{"formula": "tetragonal zirconium oxysulfide", "xc": "r2SCAN+rVV10", "volume [Å³/atom]": 13.7, "experimental value": "ZrOS (P213): volume = 15.40 Å³/atom (diffraction)"}
{"formula": "Hg6Ga2Se9", "sg": "P-4n2, tetragonal", "xc": "hybrid DFT (HSE06)", "formation energy [eV/atom]": -0.43}
{"formula": "Mn5Co6Al", "sg": "Cmmm", "xc": "DFT (r2SCAN)", "density [g/cm³]": 7.95, "energy above competing phases [meV/atom]": 50, "cohesive energy [eV/atom]": 4.20, "states at Fermi level [per eV per atom]": 0.58}
{"formula": "ScMoAs22Te12Se24", "sg": "Pm, monoclinic", "xc": "r2SCAN+rVV10", "magnetic moment [μB/atom]": 0.00}
{"formula": "FeCo4ZnSi2", "sg": "P4/mmm", "xc": "DFT (r2SCAN)", "calculated band gap [eV]": 0.00}
{"formula": "Co5GaSb2", "sg": "P63mc", "xc": "DFT (r2SCAN)", "volume [Å³/atom]": 14.9}
{"formula": "Co3IrGe6Te2", "sg": "P1, triclinic", "xc": "DFT (r2SCAN)", "formation energy [eV/atom]": -0.08}
{"formula": "Ta4MnSi3", "sg": "I4/mcm, tetragonal", "case": "(101) surface plane", "xc": "DFT (r2SCAN)", "work function [eV]": 4.27}
{"formula": "Hf24Si7PoO64", "sg": "P-42m", "xc": "DFT (r2SCAN)", "magnetic moment [μB/atom]": 0.00}
{"formula": "molybdenum(VI) oxide", "sg": "C2, monoclinic", "xc": "DFT (r2SCAN)", "shear modulus [GPa]": 16, "Young's modulus [GPa]": 40}
{"formula": "DyPaO4", "sg": "Fd-3m, cubic", "xc": "DFT (r2SCAN)", "volume [Å³/atom]": 12.9}
{"formula": "CuCdZnTe3", "sg": "Cm, monoclinic", "case": "(21-1) surface plane", "xc": "r2SCAN+rVV10", "surface energy [J/m2]": 0.49}
{"formula": "KMn5Ge3", "sg": "Cmcm", "xc": "DFT (r2SCAN)", "formation energy [eV/atom]": -0.17}
{"formula": "HoIrSb", "sg": "P-62m, hexagonal", "xc": "DFT (r2SCAN)", "density [g/cm³]": 12.73, "states at Fermi level [per eV per atom]": 0.511}
{"formula": "vanadium(V) oxide", "sg": "P2_1/m, monoclinic", "xc": "r2SCAN+U+rVV10", "bulk modulus [GPa]": 54, "experimental value": "V2O5 (Pmmn): bulk modulus = 50 GPa"}
{"formula": "Nb3Ni4P4S4", "sg": "R3m, rhombohedral", "xc": "DFT (r2SCAN)", "volume [Å³/atom]": 16.2}
{"formula": "TaGa2Si", "sg": "I4/mmm, tetragonal", "xc": "DFT (r2SCAN)", "density [g/cm³]": 9.44, "energy above competing phases [meV/atom]": 266, "cohesive energy [eV/atom]": 4.60, "states at Fermi level [per eV per atom]": 0.47}
{"formula": "MgBeTe2", "sg": "Pna21", "case": "(320) surface", "xc": "DFT (r2SCAN)", "surface energy [J/m2]": 0.34}
{"formula": "Li3Cr2(AsO4)3", "sg": "Ia-3d, cubic", "xc": "r2SCAN+U", "largest atomic moment [μB]": 2.43, "magnetisation [T]": 0.00, "lead of parallel spins over the best other order [meV per magnetic atom]": -4}
{"formula": "Na3SrTa4O12", "sg": "Im-3, cubic", "xc": "DFT (r2SCAN)", "magnetic moment [μB/atom]": 0.00}
{"formula": "LaSiC6", "sg": "P6/mmm", "xc": "r2SCAN+D4", "density [g/cm³]": 4.07, "states at Fermi level [per eV per atom]": 0.244}
{"formula": "Zr3Os3GeP2", "sg": "P-62m", "case": "(20-21) surface", "xc": "DFT (r2SCAN)", "work function [eV]": 4.11}
{"formula": "BiSbS3", "sg": "Pnma, orthorhombic", "xc": "r2SCAN+rVV10", "density [g/cm³]": 5.72, "energy above competing phases [meV/atom]": 2, "cohesive energy [eV/atom]": 3.30}
{"formula": "chalcopyrite InGaP2", "xc": "DFT (r2SCAN)", "volume [Å³/atom]": 22.8}
{"formula": "Th4PdAu", "sg": "I422, tetragonal", "xc": "DFT (r2SCAN)", "density [g/cm³]": 12.52, "energy above competing phases [meV/atom]": -1, "cohesive energy [eV/atom]": 5.70, "states at Fermi level [per eV per atom]": 1.01}
{"formula": "Sn3Sb4", "sg": "R-3m, rhombohedral", "xc": "r2SCAN+rVV10", "volume [Å³/atom]": 29.1}
{"formula": "Mg2InGaI6", "sg": "P21/m", "case": "(102) surface", "xc": "r2SCAN+rVV10", "surface energy [J/m2]": 0.20}
{"formula": "CsLa4InTe4", "sg": "R-3m", "xc": "r2SCAN+rVV10", "largest atomic moment [μB]": 0.15, "magnetisation [T]": 0.01, "size of the spin polarisation at Fermi level [%]": 64, "lead of parallel spins over the best other order [meV per magnetic atom]": 6}
{"formula": "Cs4K3Ge13", "sg": "P3m1", "xc": "DFT (r2SCAN)", "density [g/cm³]": 3.16, "energy above competing phases [meV/atom]": 130, "cohesive energy [eV/atom]": 2.88, "states at Fermi level [per eV per atom]": 0.48}
{"formula": "Ni2SiAs", "sg": "P2_1/m, monoclinic", "xc": "DFT (r2SCAN)", "magnetic moment [μB/atom]": 0.00}
{"formula": "Ba5BeB2N6", "sg": "I4/mmm, tetragonal", "case": "(100) surface plane", "xc": "r2SCAN+rVV10", "surface energy [J/m2]": 0.75}
{"formula": "BaAc2GeSe2", "sg": "Pmmn, orthorhombic", "case": "(010) surface plane", "xc": "r2SCAN+rVV10", "work function [eV]": 3.02}